Computed values

C₂₈H₁₄Cl₂N₄ (space group P-1) was studied in r2SCAN+D3(BJ), where its calculated energy gap equals 0.15 eV.

Cd₆LaSc intermetallic (space group P4/mmm) (+1.6% biaxial strain parallel to (001)) was studied in HSE, where its calculated energy gap equals 0.00 eV.

Within AM05, YPt₂Sn intermetallic (space group P6₃/mmc) is found to have a calculated energy gap of 0.00 eV.

Ag₈CuSn₃ intermetallic (space group P3m1) was studied in M06-SX, where its calculated energy gap equals 0.00 eV.

Within mBEEF, HfV2N (space group Cmmm) is found to have a calculated energy gap of 0.00 eV.

Zn₃Se₂Te (space group I-4m2) (+3% axial strain in the [100] direction) was studied in PBE0-1/3, where its calculated energy gap equals 3.10 eV.

Within mTASK, AgCd₂AlS₄ (silver cadmium aluminum sulfide) (space group C2) is found to have a calculated energy gap of 3.04 eV.

Within TASK, NaBaTiBiO₆ (space group F-43m) (-1% biaxial strain parallel to (001)) is found to have a calculated energy gap of 1.79 eV.

Within PBEsol+DMFT, MnPd (space group P4/mmm) is found to have a calculated energy gap of 0.00 eV.

Within HSE, Gd2MoO6 (space group I-42m) is found to have a calculated energy gap of 4.71 eV. Measurements on Gd2MoO6 (C2/c) find a band gap of 3.28 eV (powder, absorption edge from reflection spectrum).

Cs₂AuBi intermetallic (space group Cmcm) (+1.5% biaxial strain parallel to (100)) was studied in GAM, where its calculated energy gap equals 0.54 eV.

Within HSE06@PBE, Ga₄Se₃S (space group Cm) (+0.75% shear deformation between [010] and [100]) is found to have a calculated energy gap of 1.89 eV.

Zr₄Pt₂NiPd intermetallic (space group P1) (ordering with P1 symmetry, 67% of pairs unlike) was studied in BEEF-vdW, where its calculated energy gap equals 0.00 eV.

cyclododecasulfur (S) (-3% biaxial strain parallel to (001)) was studied in r2SCANh, where its calculated energy gap equals 2.89 eV. Experiment gives unstrained S (Fddd) a band gap of 2.5 eV.

Within TASK, Pb₂ZnSTe₂ (space group I4/mmm) is found to have a calculated energy gap of 1.26 eV.

Within r2SCANh, LuBiK₂F₈ (lutetium bismuth potassium fluoride) (space group P4/mmm) is found to have a calculated energy gap of 5.37 eV.

Within r2SCAN+rVV10, BaSrHgGe (space group F-43m) (remark: doubtful: the gap is so narrow that the bands may be crossed or inverted) is found to have a calculated energy gap of 0.07 eV.

Within DFT-LDA, RuNi2Pt2Pd (space group P4/mmm) is found to have a calculated energy gap of 0.00 eV.

Within HISS, Ru₆Cu₂IrCo₆ intermetallic (space group Cm) (remark: not the ground state) is found to have a calculated energy gap of 0.00 eV.

Ti₄AgAl₅ intermetallic (space group P4/mmm) (+0.8% axial strain in the [001] direction) was studied in GGA-PBEsol, where its calculated energy gap equals 0.00 eV.

Y₃PdZn₂ intermetallic (space group P4/mmm) was studied in HSE, where its calculated energy gap equals 0.00 eV.

Within HSE, NaGdSe₂ (sodium gadolinium selenide) (space group R-3m) is found to have a calculated energy gap of 2.43 eV.

Within HISS, PdPt₅B₂ (palladium platinum boride) (space group Immm) (at the lattice parameters of PdNi₅B₂) is found to have a calculated energy gap of 0.00 eV.

Ga₂O₂ClBr (space group Pmm2) was studied in HSE06+D3, where its calculated energy gap equals 3.99 eV.